cubic InCuNiRh (#216) was studied in PET-OMat-S (machine-learned potential) (remark: without LO-TO splitting), where its ω_max(Γ) equals 213 cm⁻¹.
Within B3PW91, tetragonal BaSiN2 (#122) is found to have a computed bandgap energy of 3.7 eV. In experiments on BaSiN2 (Cmce), the optical gap is 4.1 eV (roughly, at an unstated temperature).
Within N12, zinc-blende CdSe (F-43m) (+3% uniaxial strain along [110]) is found to have an E_strained − E_unstrained of 3.381 meV/atom and a uniaxial stress (tension positive) of 1.357 GPa.
Within DFT-r2SCAN, cubic CaSiO3 perovskite is found to have a mean clamped-ion dielectric constant of 3.549, an orientationally averaged refractive index in the long-wavelength limit of 1.884 and a ne − no of 0.000. When CaSiO3 (wollastonite, P-1) is measured, the refractive index is 1.632 (at 589 nm, single listed value) and the size of the birefringence is 0.014 (at 589 nm, gamma minus alpha).